When Zr3SSe5 in P3m1 (-1% biaxial strain in the (0001) plane) is calculated with mTASK, the computed band gap is 1.0 eV. We ran rSCAN on anti-CdI2-type Ta2C (+3.6% shear strain between [11-20] and [1-100]) and found that its computed band gap is 0.0 eV. When unstrained Ta2C (P-3m1) is measured, the band gap is 0 eV (a metal, no gap). When K2Li4BiAs in No. 25 is calculated with Hartree-Fock, the bulk modulus is 17 GPa. We ran SevenNet-0 (machine-learned potential) on YCuOTe in No. 129 (remark: without LO-TO splitting) and found that its highest zone-center phonon is 459 cm-1. When Hg2SeTe in I-42d is calculated with r²SCAN, the lowest optical phonon at the zone centre (negative if imaginary) is 14.06 cm⁻¹. When Rb2CaCd2Te4 in No. 12 (on the lattice of Cs2CaCd2Te4) is calculated with evGW0@PBEsol, the computed smallest direct gap is 2.347 eV. When Ca2SCl2 in No. 164 is calculated with TASK (remark: doubtful), the hole mass (harmonic mean over directions) is 1.209 m_e. We ran PBEsol on Ba4Zn3Bi3 in No. 8 and found that its volume is 34 Å³/atom. When MgPtCu2 in P4/mmm is calculated with r²SCAN, the resistivity at 300 K is 4 μΩ cm. We ran PBEsol on Ag2HgSnSe4 in No. 121 and found that its bulk modulus is 54 GPa. We ran PET-OMAD-S (machine-learned potential) on TiW3CN3 in No. 187 and found that its shear modulus (Hill average) is 215.9 GPa, its Young's modulus (Hill average) is 536.5 GPa, its elastic constant C11 is 589.5 GPa, its elastic constant C12 is 194.6 GPa, its elastic constant C13 is 204.8 GPa and its elastic constant C33 is 761.9 GPa. We ran r²SCAN on Sc2P in No. 129 and found that its density is 3.616 g/cm³, its mean distance to the nearest neighbour is 2.707 Å, its lattice constant a is 3.902 Å, its lattice constant c is 7.292 Å and its mean distance from the P site to its 9 nearest neighbours is 2.796 Å. We ran MACE-MPA-0+D3(BJ) (machine-learned potential) on TaS2IBr in No. 2 (remark: without LO-TO splitting) and found that its highest zone-center phonon is 541 cm-1. When YLu3Sb2Se2 in Cm is calculated with optPBE-vdW (remark: doubtful: it includes the strain energy of another functional's geometry), the formation energy is -1.3 eV/atom. When LiYPdSn in F-43m is calculated with SevenNet-0 (machine-learned potential), the lowest optical phonon at the zone centre (negative if imaginary) is 99.83 cm⁻¹. When MgTe in No. 225 (+1.5% biaxial strain in the (001) plane) is calculated with TASK, the computed smallest direct gap is 4.146 eV. In the lab, unstrained MgTe (F-43m) shows a band gap of 3.5 eV (quoted in the Experimental column of Table 1). When GaAl3As2Sb2 in No. 115 is calculated with PET-MAD-S 1.6 (machine-learned potential), the volume is 26 Å³/atom. When A15 Mo3Ir (+1% uniaxial strain along [111]) is calculated with r²SCAN, the lowest optical phonon at the zone centre (negative if imaginary) is 83.43 cm⁻¹. When SnCdTe2 in P3m1 is calculated with HSEsol, the computed band gap is 0.4 eV. We ran r2SCAN+rVV10+SOC on SrGe4Se2S3 in No. 71 and found that its volume is 22 Å³/atom. When SrCaBr2 in No. 166 is calculated with PBEsol, the volume is 38 Å³/atom. We ran r²SCAN on Ag2ZnHfTe4 in I-4 and found that its electron effective mass is 0.48 m_e. When AlNH2 in P3m1 is calculated with DD-RSH-CAM, the computed smallest direct gap is 7.736 eV. We ran PBEsol on Mo4VRu in No. 123 and found that its elastic constant C33 is 420.6 GPa, its elastic constant C44 is 96.97 GPa, its Drude plasma energy (mean over directions) is 4.473 eV, its Drude plasma energy (in the basal plane) is 4.854 eV, its Drude plasma energy (along c) is 3.591 eV and its resistivity times mean free path, ρλ (mean over directions) is 9.867 10⁻¹⁶ Ω m². When PbMg2CdZn2Se6 in No. 8 is calculated with r²SCAN, the formation energy is -0.9 eV/atom. When InGaSSe in No. 8 (-0.75% biaxial strain in the (001) plane) is calculated with HSE06+D3(BJ), the computed band gap is 2.1 eV. When LuCuSe2 in No. 62 is calculated with PET-OMat-S (machine-learned potential), the volume is 23 Å³/atom. When CaPt2GaGe in I4mm is calculated with PBEsol, the formation energy is -0.8 eV/atom. We ran TASK on Ba2CaF6 in Immm (remark: doubtful) and found that its hole mass (harmonic mean over directions) is 5.213 m_e. We ran r²SCAN on TiNb2Mo3 in Cmm2 (remark: without LO-TO splitting) and found that its highest zone-center phonon is 252 cm-1. When In3Al2N5 in No. 119 is calculated with PBEsol, the lowest optical phonon at the zone centre (negative if imaginary) is 85.60 cm⁻¹. When Bi2OS2 in C2/m is calculated with SevenNet-0+D3(BJ) (machine-learned potential), the lowest optical phonon at the zone centre (negative if imaginary) is 41.83 cm⁻¹.